At the DFT (PBEsol) level, Ti2Pt2GeSi (R3m) (-2% biaxial strain in the (0001) plane) shows a lowest q = 0 optical phonon frequency ν_opt (minus sign if imaginary) of 62.23 cm-1.

At the HSE06 hybrid DFT level, ordered Sn0.75Ge0.25Se (Pm) ([010] axis strained uniaxially by -1.5%) shows a calculated lowest direct bandgap of 1.504 eV.

At the MACE-MPA-0 (machine-learned potential) level, Sr4ZnIn (P4/mmm) shows a lowest q = 0 optical phonon frequency ν_opt (minus sign if imaginary) of 34.86 cm-1.

At the MACE-MPA-0 (machine-learned potential) level, Ti3InN (Pm-3m) (remark: without LO-TO splitting) shows a highest-frequency Γ mode without LO–TO splitting of 367 cm-1.

According to HISS, ordered Mg0.25Hg0.125Zn0.625Se (P3m1) has a calculated lowest direct bandgap of 1.914 eV and a directionally averaged hole effective mass (harmonic mean) of 0.416 m0.

According to DFT-LDA, K2PdO3 (C2/m) has a heat of formation of -1.3 eV/atom.

According to HSE06 hybrid DFT, PdGe (P4/nmm) (remark: doubtful: it includes the strain energy of another functional's geometry) has a heat of formation of -0.5 eV/atom.

According to HSE06 hybrid DFT, HfRh2Co (P4/mmm) has a total magnetic moment per atom of 0.7 μ_B/atom.

According to DFT-LDA, TaTi3Si2Ge2 (Pm) has an electronic DOS in a window of about ±0.2 eV centered on the Fermi energy of 0.556 states/eV per atom.

At the GFN1-xTB (tight binding) level, 2H-tungsten(IV) selenide ([0001] axis strained uniaxially by -2%) shows a volume per atom of 19 Å3/atom. In the lab, unstrained WSe2 (P63/mmc) shows a volume of 20.26 Å³/atom (diffraction).

At the r2SCAN meta-GGA level, AgCdSbO4 (I-4) shows a heat of formation of -1.0 eV/atom.

According to r2SCAN meta-GGA, Al3C (R-3m) has a volume per atom of 13 Å3/atom.

According to BEEF-vdW, ordered Sn0.5Si0.5S0.5Se1.5 (P3m1) has a heat of formation of -0.3 eV/atom.

According to mBEEF, Hf3PtSe6Te2 (P2/m) has a calculated band-gap energy of 0.0 eV.

According to MACE-MPA-0 (machine-learned potential), HfFeIrGa (F-43m) has a heat of formation of -0.6 eV/atom.

According to r2SCAN+D3(BJ)-ATM, Ba2Zn2Sb2O (P63/mmc) has an effective mass of electrons of 0.27 m0.

According to DFT-LDA, L12-ordered CoPt3 (strained +3.6% in shear between [110] and [001]) has an electronic DOS in a window of about ±0.2 eV centered on the Fermi energy of 1.360 states/eV per atom, an average vF of 3.282 10⁵ m/s, a spin polarisation of the electronic states near the Fermi level of -38.89 %, a maximum spin magnetic moment on a single atom of 1.721 μ_B, a strain energy per atom of 7.626 meV atom⁻¹ and a τ_shear of 4.980 GPa. Experiment gives unstrained CoPt3 (Cu3Au type, Pm-3m) an ordered moment of 1.64 μB (for Co, atomically ordered).

At the r2SCAN meta-GGA level, Rb2KNa3F6 (C2) shows a volume per atom of 17 Å3/atom.

According to HSE06 hybrid DFT, MoPdNi2Ge2 (P4mm) has a volume per atom of 13 Å3/atom.

According to r2SCAN meta-GGA, zinc blende cadmium(II) selenide (F-43m) ([110] axis strained uniaxially by -1%) has a calculated lowest direct bandgap of 0.994 eV. When unstrained CdSe (sphalerite, F-43m) is measured, the band gap is 1.7 eV (300 K, direct).

According to DFT (PBEsol), Sr2ZnPbS4 (P2/m) (remark: without LO-TO splitting) has a highest-frequency Γ mode without LO–TO splitting of 285 cm-1.

According to DFT (PBEsol), Rb2IBrF2 (Cmcm) has a speed of sound (longitudinal, polycrystalline) of 2.653 km s⁻¹, a polycrystalline shear wave velocity of 1.294 km s⁻¹ and a θD from elastic constants of 142.9 K.

At the r2SCAN+rVV10 level, Sn3S4Se2 (P3m1) shows a theoretical density of 4.907 g/cm³, a mean nearest-neighbour distance of 2.610 Å, an a of 3.716 Å, a cell parameter along the c axis of 18.18 Å and a ⟨d⟩ from the Sn site to its 6 NNs of 2.619 Å.

At the HISS level, Ir3Rh (P4/mmm) shows a calculated band-gap energy of 0.0 eV.

According to optB88-vdW, RhPt5 (C2/m) (+3.6% uniaxial strain along [100]) has a volume per atom of 16 Å3/atom.

According to r2SCAN meta-GGA, SrCoO6Br (P312) ([0001] axis strained uniaxially by +1%) has a volume per atom of 13 Å3/atom.

According to BLYP, beta-stannous telluride has a volume per atom of 36 Å3/atom. Experiment gives it a volume of 31.11 Å³/atom (diffraction).

According to LAK, CrTiSi3C5 (P3m1) has an effective mass of electrons of 0.68 m0.

According to MACE-MPA-0 (machine-learned potential), Ta8CoSi3 (P422) has a volume per atom of 16 Å3/atom.

According to DFT-LDA, ordered TaTe0.25Se1.75 (P3m1) (remark: doubtful: it includes the strain energy of another functional's geometry) has a ΔH_mix relative to TaSe2 (P-3m1) and TaTe2 (P-3m1) of 6.033 meV atom⁻¹.

At the AM05 level, Ta2Cu (I4/mmm) (in the unit cell of Ta2Pt) shows an electronic DOS in a window of about ±0.2 eV centered on the Fermi energy of 0.777 states/eV per atom and an average vF of 4.602 10⁵ m/s.

At the HSE06 hybrid DFT level, In4Al2As3Sb3 (P3m1) (in the unit cell of In4Ga2As3Sb3) shows a calculated band-gap energy of 0.0 eV.